DFT results

TeAsCl (P6$_3$mc) by rVV10 => B$_0$ 34 GPa
Sr$_2$H$_2$O$_2$ClBr (P3m1) by SevenNet-0 (machine-learned potential) => B$_0$ 32 GPa
Mg$_2$SiGeO$_6$ (C2/m) by GGA-PBEsol => B$_0$ 194 GPa
Si$_5$Ge$_3$Sn$_2$ (R3m) by PET-OMat-S (machine-learned potential) => B$_0$ 62 GPa
TiW$_3$CN$_3$ (Pmm2) by PET-OMat-S (machine-learned potential) => B$_0$ 344 GPa
Cd$_2$HgZnS$_4$ (Pmm2) by PET-OMat-S (machine-learned potential) => B$_0$ 55 GPa
RaSrF$_2$ (R-3m) by GGA-PBEsol => B$_0$ 35 GPa
ScLiGaAl (Pmmm) by HSE => B$_0$ 68 GPa
Zn$_3$Al$_2$Te$_6$ (R3) by GGA-PBEsol => B$_0$ 36 GPa
ScPt2Zn (I4/mmm) by HSE => B$_0$ 169 GPa
Ba$_2$PtSe (P4/mmm) by PET-MAD-S 1.6 (machine-learned potential) => B$_0$ 40 GPa
LuAsO4 (I41/amd) by r²SCAN => B$_0$ 154 GPa
TaNb3Au2 (Amm2) by GGA-PBEsol => B$_0$ 196 GPa
CdIn$_4$Bi$_4$S (R3m) by GGA-PBEsol => B$_0$ 37 GPa
marcasite iron ditelluride (Pnnm), at a pressure of 4.5 GPa by PET-OMAD-S (machine-learned potential) => B$_0$ 125 GPa
Zr$_4$Te$_3$Se (I4mm) by rVV10 => B$_0$ 48 GPa
BaSr$_3$AsSbBr$_2$ (Pm) by GGA-PBEsol => B$_0$ 26 GPa
Pb$_2$TeBrCl (C2/m) by rVV10 => B$_0$ 24 GPa
AlPS$_2$Se$_2$ (P1) by GGA-PBEsol => B$_0$ 23 GPa
Cs2Au2TiS4 (C222) by GGA-PBEsol => B$_0$ 33 GPa
K$_2$NaSbO$_4$ (I-4) by GGA-PBEsol => B$_0$ 27 GPa
δ′-niobium(III) nitride (P6$_3$/mmc), at a pressure of 2.5 GPa by r²SCAN => B$_0$ 345 GPa; vs experimental value: NbN (hexagonal epsilon-NbN, P63/mmc) at ambient pressure: bulk modulus = 360 GPa (powder, synchrotron XRD in diamond-anvil cell)
LaTi2TaO8 (I-4m2) by GGA-PBEsol => B$_0$ 183 GPa
Li2BaCaSb2 (P-3m1) by vdW-DF3-opt2 => B$_0$ 36 GPa
CdInPTe (R3m) by r²SCAN => B$_0$ 52 GPa
FeRhNi$_4$ (Amm2) by GGA-PBEsol => B$_0$ 231 GPa
Ba$_2$CaTe$_3$ (P-3m1) by LDA => B$_0$ 40 GPa
MgHfIrAl (F-43m) by GGA-PBEsol => B$_0$ 157 GPa
Fe$_2$Sn$_3$Si (I4mm) by PET-OMat-S (machine-learned potential) => B$_0$ 77 GPa
HfRuTiSi$_2$ (I-4m2) by MACE-MPA-0 (machine-learned potential) => B$_0$ 169 GPa
Ta2WNb2 (I4mm) by GGA-PBEsol => B$_0$ 215 GPa
Sr$_6$Te$_5$Se (C2/m) by PET-OMAD-S (machine-learned potential) => B$_0$ 35 GPa